{"compound": "TiNbPd8", "space_group": "P4/m", "system": "at 6 GPa", "method": "r2SCAN", "unit cell dimension a [Å]": 6.199, "lattice parameter c [Å]": 3.814, "volumetric mass density [g/cm3]": 11.24, "mean nearest-neighbour (NN) spacing [Å]": 2.722, "min. Ti–1NN distance [Å]": 2.714, "maximum distance from Ti to its first-shell neighbors [Å]": 2.777}
{"compound": "HfCuIn", "space_group": "P-62m", "system": "+1.5% biaxial strain in the (0001) plane", "method": "r2SCAN", "unit cell dimension a [Å]": 6.907, "lattice parameter c [Å]": 3.959, "volumetric mass density [g/cm3]": 10.87, "mean nearest-neighbour (NN) spacing [Å]": 2.700, "min. Hf–1NN distance [Å]": 2.869, "maximum distance from Hf to its first-shell neighbors [Å]": 3.596}
{"compound": "hexagonal nitrogen", "space_group": "P63/mmc, No. 194", "system": "+1% biaxial strain in the (0001) plane", "method": "PBEsol+D3", "remark": "doubtful", "hole effective mass mh* harmonically averaged over directions [m₀]": 3.344}
{"compound": "MgRh2S4", "space_group": "Fd-3m", "system": "on the lattice of MnRh2S4", "method": "r2SCAN", "VRH Poisson's ratio": 0.365, "polycrystalline longitudinal sound velocity [km s⁻¹]": 6.017, "polycrystalline shear wave velocity [km s⁻¹]": 2.774, "elastic Debye temperature θD [K]": 355.5}
{"compound": "trigonal Li2TeF6", "space_group": "P-31m, No. 162", "system": "P-31m order with 67% unlike pairs", "method": "DD-r2SCANH", "computed bandgap energy [eV]": 7.4}
{"compound": "triclinic C18H12N4", "space_group": "P-1, No. 2", "system": "at 1.5 GPa", "method": "HISS", "computed bandgap energy [eV]": 2.4}
{"compound": "Hf3PdCoAgAl3", "space_group": "P-6", "method": "PET-OMat-S (machine-learned potential)", "Voigt–Reuss–Hill shear modulus [GPa]": 53.55, "modulus of elasticity (Hill average) [GPa]": 140.7, "elastic tensor component C11 [GPa]": 198.1, "elastic tensor component C12 [GPa]": 74.50, "elastic tensor component C13 [GPa]": 112.6, "elastic tensor component C33 [GPa]": 142.8}
{"compound": "hexagonal HgMoF6", "space_group": "P63/mmc, No. 194", "method": "HSEsol", "computed lowest direct bandgap [eV]": 0.898}
{"compound": "monoclinic tetraphosphorus nonasulfide", "space_group": "P21/c, No. 14", "system": "-1% uniaxial strain along [100]", "method": "rVV10", "average volume per atom [Å3/atom]": 25, "measured": "unstrained P4S9 (P21/c): volume 25.03 Å³/atom (diffraction)"}
{"compound": "In2HfBr5I", "space_group": "I4mm", "method": "r2SCAN+rVV10", "photon energy at which the absorption coefficient reaches 10 μm⁻¹ [eV]": 3.163, "power reflection coefficient at 589 nm [%]": 17.75, "real refractive index (589 nm)": 2.456, "Im(ñ) at 589 nm": 0.000, "real refractive index (193 nm)": 1.532, "Im(ñ) at 193 nm": 1.469}
{"compound": "cubic magnesium orthogermanate", "space_group": "Fd-3m, No. 227", "method": "rigid-ion Morse (force field)", "average volume per atom [Å3/atom]": 10, "measured": "volume 10.01 Å³/atom (diffraction)"}
{"compound": "tetragonal MnGaGe", "space_group": "P4/nmm, No. 129", "system": "+1% biaxial strain in the (001) plane", "method": "PBEsol", "unit cell dimension a [Å]": 3.931, "lattice parameter c [Å]": 5.731, "volumetric mass density [g/cm3]": 7.400, "mean nearest-neighbour (NN) spacing [Å]": 2.497, "min. Mn–1NN distance [Å]": 2.514, "maximum distance from Mn to its first-shell neighbors [Å]": 2.779, "measured": "unstrained MnGaGe (P4/nmm): a = 3.966, c = 5.885 Å"}
{"compound": "orthorhombic Al4ZrGeO10", "space_group": "Amm2, No. 38", "method": "HSE06", "me* [m₀]": 0.52}
{"compound": "CsKZn2P2", "space_group": "P-3m1", "method": "r2SCAN", "me* [m₀]": 0.44}
{"compound": "tetragonal Sc2RePt3Si4", "space_group": "P-4m2, No. 115", "method": "WC", "average volume per atom [Å3/atom]": 16}
{"compound": "orthorhombic CoNi5Ge3", "space_group": "Amm2, No. 38", "method": "PBEsol", "average volume per atom [Å3/atom]": 11}
{"compound": "triclinic SnC2N2Te2", "space_group": "P-1, No. 2", "method": "HSE06", "remark": "doubtful: it includes the strain energy of another functional's geometry", "E_f [eV atom⁻¹]": 0.4}
{"compound": "orthorhombic V3Cr3Ge2", "space_group": "Pmm2, No. 25", "method": "PET-OMat-S (machine-learned potential)", "E_f [eV atom⁻¹]": -0.3}
{"compound": "Zr2HfWN4", "space_group": "C2/m", "method": "OFR2", "remark": "doubtful: it includes the strain energy of another functional's geometry", "E_f [eV atom⁻¹]": -1.5}
{"compound": "trigonal InAl3N3As", "space_group": "P3m1, No. 156", "method": "MACE-MPA-0 (machine-learned potential)", "average volume per atom [Å3/atom]": 14}
{"compound": "Sc3GaSb4Se4Te8", "space_group": "Pm", "method": "HSE06+D3(BJ)", "remark": "doubtful: it includes the strain energy of another functional's geometry", "E_f [eV atom⁻¹]": -0.7}
{"compound": "Rh2O3(II)-type indium(III) oxide", "system": "+3.6% shear strain between [001] and [010]", "method": "PBEsol", "strain energy per atom [meV/atom]": 2.943, "shearing stress [GPa]": 2.119}
{"compound": "rhombohedral ordered GaP0.2As0.8", "space_group": "R-3m, No. 166", "method": "PET-OMAD-S (machine-learned potential)", "lowest zone-center optical phonon frequency (negative if imaginary) [1/cm]": 48.38}
{"compound": "monoclinic C10H8I2N2Pt", "space_group": "C2/c, No. 15", "system": "at 4 GPa", "method": "HSE06+D3(BJ)", "computed bandgap energy [eV]": 2.2}